DFT results

| formula | space group | system | theory | result | observed |
|---|---|---|---|---|---|
| PbCaSn₂O₆ | P4/mmm | at 16 GPa | DFT (PBE) | lattice constant a 3.976 Å; lattice constant c 7.955 Å; density 7.667 g/cm³; mean distance to the nearest neighbour 2.144 Å; shortest distance from Sn to its first shell of neighbours 1.971 Å; longest distance from Sn to its first shell of neighbours 2.006 Å | - |
| TiPtNi₂Si₄ | Pm | +0.8% biaxial strain in the (001) plane | DFT (PBE) | lattice constant a 5.470 Å; lattice constant b 3.763 Å; lattice constant c 5.690 Å; density 6.962 g/cm³; mean distance to the nearest neighbour 2.366 Å; shortest distance from Ni to its first shell of neighbours 2.287 Å | - |
| ordered Hf₀.₅Ti₀.₅O₂ | I-4m2 | at 15 GPa | DFT (PBE) | lattice constant a 3.857 Å; lattice constant c 9.675 Å; density 6.700 g/cm³; mean distance to the nearest neighbour 1.952 Å; shortest distance from O to its first shell of neighbours 1.940 Å; longest distance from O to its first shell of neighbours 2.115 Å | Hf0.5Ti0.5O2 (Pbcn) at ambient pressure: density 7.21 g/cm³ |
| sudburyite (palladium antimonide) | - | at 1 GPa | DFT (PBEsol) | lattice constant a 4.073 Å; lattice constant c 5.561 Å; density 9.486 g/cm³; mean distance to the nearest neighbour 2.732 Å; shortest distance from Pd to its first shell of neighbours 2.732 Å; longest distance from Pd to its first shell of neighbours 2.780 Å | PdSb (NiAs type, P63/mmc) at ambient pressure: a = 4.07, c = 5.58 Å (composition may deviate from nominal); PdSb (sudburyite, P63/mmc) at ambient pressure: density 9.41 g/cm³ (calculated from X-ray cell) |
| LaOs4As12 | Im-3 | - | DFT (PBE) | lattice constant a 8.635 Å; density 9.278 g/cm³; mean distance to the nearest neighbour 2.522 Å | a = 8.544 Å (filled skutterudite) |
| BiSbSeTe₂ | P2₁/m | - | PBE+D3(BJ) | lattice constant a 7.346 Å; lattice constant b 4.237 Å; lattice constant c 10.13 Å; density 7.214 g/cm³; mean distance to the nearest neighbour 2.985 Å; β of the conventional cell 103.9 ° | - |
| ScAl₃C₃ | P6₃/mmc | - | DFT (PBE) | lattice constant a 3.361 Å; lattice constant c 16.78 Å; density 3.275 g/cm³; mean distance to the nearest neighbour 2.072 Å | a = 3.355, c = 16.776 Å (diffraction) |
| PbRuO₂Se | P4/mmm | at 15 GPa | DFT (PBE) | lattice constant a 3.911 Å; lattice constant c 4.867 Å; density 9.350 g/cm³; mean distance to the nearest neighbour 2.213 Å; mean distance from the Pb site to its 4 nearest neighbours 2.766 Å | - |
| Zr₂Ti₂NbN₅ | Immm | at 8 GPa | DFT (PBEsol) | lattice constant a 3.073 Å; lattice constant b 4.369 Å; lattice constant c 15.38 Å; density 7.093 g/cm³; mean distance to the nearest neighbour 2.150 Å; shortest distance from Ti to its first shell of neighbours 2.130 Å | - |
| Ag2PbGeO4 | P-3m1 | at 4 GPa | DFT-LDA | lattice constant a 3.186 Å; lattice constant c 12.71 Å; density 8.311 g/cm³; mean distance to the nearest neighbour 2.054 Å | - |
| SiIn | I-4m2 | - | DFT (PBEsol) | lattice constant a 5.309 Å; lattice constant c 2.909 Å; density 5.787 g/cm³; mean distance to the nearest neighbour 2.753 Å; shortest distance from In to another atom 2.753 Å | - |
| BaNi₂P₂O₈ | R-3 | - | PBE+U | lattice constant a 4.849 Å; lattice constant c 23.64 Å | a = 4.81, c = 23.22 Å (4.2 K) |
| ordered In₀.₅Ga₀.₅N | P-4m2 | -3% biaxial strain in the (001) plane | DFT (PBE) | lattice constant a 3.279 Å; lattice constant c 5.000 Å; density 6.567 g/cm³; mean distance to the nearest neighbour 2.021 Å; shortest distance from Ga to its first shell of neighbours 1.977 Å; longest distance from Ga to its first shell of neighbours 1.977 Å | - |
| MoSi₂C₃ | P3m1 | - | DFT (PBEsol) | lattice constant a 3.092 Å; lattice constant c 16.03 Å; density 4.708 g/cm³; mean distance to the nearest neighbour 1.913 Å | - |
| ordered Cd₀.₅Zn₀.₅Te | P3m1 | +0.75% uniaxial strain along [11-20] | DFT (PBEsol) | lattice constant a 4.408 Å; lattice constant c 7.292 Å; density 5.830 g/cm³; mean distance to the nearest neighbour 2.673 Å; shortest distance from Te to its first shell of neighbours 2.629 Å; longest distance from Te to its first shell of neighbours 2.791 Å | - |
| Al2AsSb | P-4m2 | -2% uniaxial strain along [110] | DFT (PBEsol) | lattice constant a 4.157 Å; lattice constant c 5.959 Å; density 4.044 g/cm³; mean distance to the nearest neighbour 2.526 Å; shortest distance from Sb to its first shell of neighbours 2.623 Å; longest distance from Sb to its first shell of neighbours 2.623 Å | - |
| SnGe₃Si₂N₈ | Pm | +1.5% biaxial strain in the (001) plane | DFT-LDA | lattice constant a 7.970 Å; lattice constant b 3.104 Å; lattice constant c 7.985 Å; density 4.890 g/cm³; mean distance to the nearest neighbour 1.792 Å; shortest distance from Si to its first shell of neighbours 1.740 Å | - |
| Sr3AlAs3 | Cmce | - | r2SCAN meta-GGA | lattice constant a 19.22 Å; lattice constant b 6.597 Å; lattice constant c 12.74 Å; density 4.231 g/cm³; mean distance to the nearest neighbour 2.772 Å; shortest distance from Sr to its first shell of neighbours 3.132 Å | a = 19.149, b = 6.565, c = 12.687 Å (200 K, diffraction, on the paper's own axes); Sr3AlAs3 (orthorhombic): density 4.29 g/cm³ (200 K, from X-ray cell) |
| Ti2MoN3 | Immm | - | r2SCAN meta-GGA | lattice constant a 2.983 Å; lattice constant b 4.266 Å; lattice constant c 9.152 Å; density 6.665 g/cm³; mean distance to the nearest neighbour 2.102 Å; shortest distance from Ti to its first shell of neighbours 2.079 Å | - |
| MgZn₂O₃ | Cm | +1% biaxial strain in the (010) plane | DFT (PBE) | lattice constant a 12.06 Å; lattice constant b 3.266 Å; lattice constant c 7.822 Å; density 4.516 g/cm³; mean distance to the nearest neighbour 2.000 Å; shortest distance from O to its first shell of neighbours 1.984 Å | - |
| Fe₃CoNi₂ | P4/mmm | - | DFT (PBE) | lattice constant a 2.517 Å; lattice constant c 10.71 Å; density 8.418 g/cm³; mean distance to the nearest neighbour 2.517 Å; shortest distance from Ni to its first shell of neighbours 2.517 Å; longest distance from Ni to its first shell of neighbours 2.523 Å | - |
| NbHf3O8 | C222 | +1.6% uniaxial strain along [100] | DFT (PBEsol) | lattice constant a 5.718 Å; lattice constant b 10.25 Å; lattice constant c 5.564 Å; density 7.704 g/cm³; mean distance to the nearest neighbour 2.041 Å; shortest distance from Hf to its first shell of neighbours 2.048 Å | - |
| ordered Ge₀.₅Si₀.₅O₂ | Cc | +1.6% biaxial strain in the (001) plane | DFT (PBE) | lattice constant a 5.200 Å; lattice constant b 9.022 Å; lattice constant c 8.470 Å; density 2.754 g/cm³; strain normal to the (001) plane -0.446 % | - |
| GaAlNP | P3m1 | +0.8% biaxial strain in the (0001) plane | DFT (PBE) | lattice constant a 3.548 Å; lattice constant c 11.66 Å; density 3.703 g/cm³; mean distance to the nearest neighbour 2.068 Å; shortest distance from N to its first shell of neighbours 1.906 Å; longest distance from N to its first shell of neighbours 2.122 Å | - |
| Mn2Co2N | P4/mmm | -2% biaxial strain in the (110) plane | DFT (PBEsol) | lattice constant a 3.711 Å; lattice constant c 3.585 Å; density 8.137 g/cm³; mean distance to the nearest neighbour 1.974 Å; shortest distance from Co to its first shell of neighbours 1.792 Å; longest distance from Co to its first shell of neighbours 2.673 Å | - |
| SnSi₂Ge₃ | I-4m2 | +0.75% biaxial strain in the (001) plane | DFT (PBEsol) | lattice constant a 4.075 Å; lattice constant c 17.09 Å; density 4.597 g/cm³; mean distance to the nearest neighbour 2.458 Å; shortest distance from Si to its first shell of neighbours 2.429 Å; longest distance from Si to its first shell of neighbours 2.439 Å | - |
| NaLiTa₂O₆ | R3 | - | DFT (PBE) | lattice constant a 5.398 Å; lattice constant c 13.89 Å; density 6.931 g/cm³; mean distance to the nearest neighbour 2.001 Å | - |
| InAl₂AsBi₂ | Cm | - | r2SCAN meta-GGA | lattice constant a 14.65 Å; lattice constant b 4.401 Å; lattice constant c 6.262 Å; density 6.000 g/cm³; mean distance to the nearest neighbour 2.603 Å; β of the conventional cell 114.9 ° | - |
| HfO₂ (hafnium oxide) | Pca2₁ | - | DFT (PBEsol) | lattice constant a 5.231 Å; lattice constant b 5.026 Å; lattice constant c 5.046 Å; density 10.54 g/cm³; mean distance to the nearest neighbour 2.068 Å; shortest distance from O to its first shell of neighbours 2.040 Å | HfO2 (phase not stated): density 10.2 g/cm³ |
| Nb₂W₃C₂N₃ | P-6m2 | -2% biaxial strain in the (0001) plane | r2SCAN meta-GGA | lattice constant a 2.873 Å; lattice constant c 14.45 Å; density 12.91 g/cm³; mean distance to the nearest neighbour 2.166 Å; shortest distance from N to its first shell of neighbours 2.167 Å; longest distance from N to its first shell of neighbours 2.222 Å | - |
| WReS₄ | - | 2D slab, +1% uniaxial strain along a shortest lattice vector | r2SCAN meta-GGA | lattice constant a 3.269 Å; lattice constant b 5.500 Å; mean distance to the nearest neighbour 2.388 Å; height between the outermost atoms 3.121 Å; shortest distance from Re to its first shell of neighbours 2.370 Å; longest distance from Re to its first shell of neighbours 2.404 Å | - |
| Cu₂GaAlSe₄ | I-4 | -1% uniaxial strain along [001] | DFT (PBE) | lattice constant a 5.686 Å; lattice constant c 11.10 Å; density 4.994 g/cm³; mean distance to the nearest neighbour 2.437 Å; shortest distance from Se to its first shell of neighbours 2.432 Å; longest distance from Se to its first shell of neighbours 2.466 Å | - |